DFT results

Measurements on Co (Fm-3m) find a volume of 11.13 Å³/atom (diffraction). r2SCAN meta-GGA gives Co (space group Fm-3m) a volume of 10.8 Å³/atom.

r²SCAN+D3(BJ) gives SnBr$_4$ (tin bromide) (space group P2$_1$/c) an electron effective mass of 0.73 m_e.

DFT-LDA predicts that monoclinic TaLaO$_4$ (+1% uniaxial deformation along [010], cell otherwise fixed) has a theoretical smallest direct gap of 3.510 eV.

DFT (PBEsol) gives rock-salt LaAs (external pressure of 2 GPa) (remark: doubtful) a density of states within about 0.2 eV of the Fermi level of 0.126 states/eV per atom.

DFT (PBEsol) predicts that PbHfO$_3$ (lead hafnium oxide) (space group P4mm) (cell parameters taken from PbTiO$_3$) has a mean distance to the nearest neighbour of 2.068 Å and a mean distance from the Hf site to its 5 nearest neighbours of 1.973 Å.

rev-vdW-DF2 predicts that ordered Ge$_{0.5}$Sn$_{0.5}$O (space group P4mm) has a volume of 16.0 Å³/atom.

DFT (PBEsol) predicts that LaIr$_5$ intermetallic (space group P6/mmm) has a density of states within about 0.2 eV of the Fermi level of 1.260 states/eV per atom.

MEAM (force field) gives MnFeNi6 (space group Fm-3m) (remark: without LO-TO splitting) a highest zone-center phonon of 312 cm-1.